Simulation summary

At the MACE-MPA-0 (machine-learned potential) level, MoCoNi₂ (P4/mmm) shows a volume of 11.8 Å³/atom. According to PET-OMAD-S (machine-learned potential), Sc₃InAl₂N₆ (Amm2) (+2.4% uniaxial deformation along [010]) has a volume of 10.7 Å³/atom. According to PET-OMat-S (machine-learned potential), ordered Mg₀.₃₇₅Cd₀.₂₅Zn₀.₃₇₅O (Cm) (P = 3 GPa) has a volume of 13.1 Å³/atom. At the r2SCAN level, TiTaNbN₃ (P3m1) (P = 9 GPa) shows a volume of 10.1 Å³/atom. According to rev-vdW-DF2, GaSeS (P1) has a volume of 23.3 Å³/atom. At the PBEsol level, Ag₃AlF₈ (C222) (-1% uniaxial deformation along [100]) shows a volume of 15.3 Å³/atom. According to r2SCAN, K₂FeFCl₄ (P4/mmm) (remark: not the ground state) has a volume of 25.5 Å³/atom. At the r2SCAN level, ordered Ta₀.₂₅Nb₀.₇₅As₀.₂₅P₀.₇₅ (Cm) (P = 20 GPa) shows a volume of 14.9 Å³/atom. According to PBEsol, Na2LiSbS4 (I-4) (I-4 order with 100% unlike pairs) has a volume of 23.4 Å³/atom. At the r2SCAN level, Cu₅AuAg₂In₆Sn₂ (Fmm2) shows a volume of 19.1 Å³/atom. According to PBEsol, ordered Cs₀.₅K₀.₅ZnSb₀.₇₅P₀.₂₅ (Cm) (+0.8% uniaxial deformation along [001]) has a volume of 31.2 Å³/atom. At the r2SCAN level, Cd2Zn5S5Se2 (R3m) shows a volume of 22.1 Å³/atom. At the AM05 level, Sr2PdLi (P4/mmm) shows a volume of 30.2 Å³/atom. According to r2SCAN+D3(BJ), C10H10Br6IN2P (C2/m) has a volume of 16.0 Å³/atom. According to PBEsol, In₂CdTe₂ (P2₁/m) has a volume of 29.9 Å³/atom. At the LDA level, Cs3Cl2Br (P-6m2) (+0.8% uniaxial strain along [0001]) shows a volume of 40.0 Å³/atom. According to EAM (force field), mu-phase Ta₆Ni₇ has a volume of 13.6 Å³/atom. According to HSE06, AlB2-type NbB2 (P6/mmm) (+1.2% biaxial strain in the (10-10) plane) has a volume of 9.3 Å³/atom. According to PBEsol, ordered MgSi₀.₂₅Ge₀.₇₅P₀.₅As₁.₅ (P1) (+1.5% uniaxial deformation along [001]) has a volume of 23.7 Å³/atom. At the MACE-MPA-0 (machine-learned potential) level, Ba2Al2O5 (P4/mmm) shows a volume of 13.8 Å³/atom. According to r2SCAN, Ba2PtNiS6 (Fm-3m) has a volume of 21.4 Å³/atom. At the rSCAN level, ZrNb2Ti3Ge2Si (Amm2) shows a volume of 16.7 Å³/atom. According to PET-OMat-S (machine-learned potential), V₂In₂C (P6₃/mmc) has a volume of 15.8 Å³/atom. According to MACE-MPA-0 (machine-learned potential), Pb₂HgSe₃ (Immm) has a volume of 28.1 Å³/atom. At the r2SCAN level, PtCu₃ (P4/nmm) (biaxial ε∥ = -1.2%, (001) plane) shows a volume of 12.5 Å³/atom. According to HSE12s, Zr₂WGe₂ (P4/mbm) has a volume of 17.6 Å³/atom. According to r2SCAN, bcc K has a volume of 76.1 Å³/atom. Experimentally, it has a volume of 75.62 Å³/atom (diffraction). At the r2SCAN level, CaMnSb₂ (P4/nmm) (biaxial ε∥ = +1.5%, (001) plane) shows a volume of 26.6 Å³/atom. According to HSE06, zinc-blende SiGe (F-43m) has a volume of 21.4 Å³/atom. At the HSE06 level, palmierite-type Ba₃V₂O₈ (biaxial ε∥ = +1%, (0001) plane) shows a volume of 16.1 Å³/atom. Measurements on unstrained Ba3V2O8 (R-3m) find a volume of 15.70 Å³/atom (diffraction). At the r2SCAN level, Cu₅AuSn₂ (Amm2) (biaxial ε∥ = -0.75%, (001) plane) shows a volume of 15.0 Å³/atom. According to PBEsol, MgVF5 (C2/c) has a volume of 11.9 Å³/atom.